Simulation summary

compound & symmetry & functional & remark & HISS-predicted energy gap [eV] & offset of the lowest direct gap above the band gap calculated with HISS [eV] & experimental value \\
\hline
Zn$_4$OTe$_3$ & P-43m & HISS & - & 0.58 & 0.00 & - \\
LaAgZnAs$_2$ & P2/m & HISS & - & 0.75 & 0.22 & - \\
Zn4O3S & I-42m & HISS & - & 3.12 & 0.00 & - \\
kesterite-type Cu$_2$ZnSiTe$_4$ & - & HISS & - & 1.57 & 0.28 & Cu2ZnSiTe4 (tetragonal, I-42m): band gap = 1.47 eV \\
wurtz-kesterite Li$_2$ZnSnS$_4$ & - & HISS & - & 3.87 & 0.00 & band gap = 2.87 eV (powder, diffuse reflectance) \\
wurtzite AlN & P63mc & HISS & - & 6.61 & 0.00 & band gap = 6.2 eV (2H, direct) \\
Cd$_4$Se$_3$S & R3m & HISS & - & 1.91 & 0.00 & - \\
Zn$_4$Se$_3$S & R3m & HISS & - & 2.93 & 0.00 & - \\
Zn$_3$InAlO$_6$ & R3m & HISS & - & 4.03 & 0.00 & - \\
orthorhombic calcium tin oxide & - & HISS & - & 5.19 & 0.02 & band gap = 4.6 eV (powder, diffuse reflectance) \\
BaGa$_2$SiS$_6$ & P1 & HISS & - & 4.26 & 0.14 & BaGa2SiS6 (alloy, R3): band gap = 3.75 eV \\
aluminium chloride & C2/m & HISS & - & 7.36 & 0.09 & - \\
CuInSiTe$_4$ & I-4 & HISS & - & 1.98 & 0.22 & - \\
MgGa$_2$SiN$_4$ & I-42m & HISS & - & 5.18 & 0.15 & - \\
CuGa$_2$AsS$_2$ & I-4m2 & HISS & - & 1.62 & 0.00 & - \\
Nd$_2$SnI$_2$ & R-3m & HISS & 4f levels left out & 0.40 & 0.42 & - \\
InGaSnO$_5$ & P2/m & HISS & - & 4.27 & 0.01 & - \\
Ag$_2$BeGeO$_4$ & I-4 & HISS & - & 3.10 & 0.33 & - \\
CuGa$_5$S$_8$ & P-42m & HISS & - & 2.76 & 0.14 & CuGa5S8 (amorphous): band gap = 2.0 eV (film, spray pyrolysis) \\
zinc-blende GeSi & F-43m & HISS & - & 1.34 & 1.75 & Si0.5Ge0.5 (alloy, amorphous): optical gap = 1.43 eV (film, hydrogenated a-Si,Ge:H, about 50 at.% Ge, magnetron sputtered, Tauc plot) \\
CuZn$_2$AlTe$_4$ & I-42m & HISS & - & 2.60 & 0.00 & - \\
MgSn$_2$O$_3$ & Cmcm & HISS & - & 1.50 & 0.39 & - \\
MgZn$_2$S$_3$ & Imm2 & HISS & - & 4.29 & 0.00 & - \\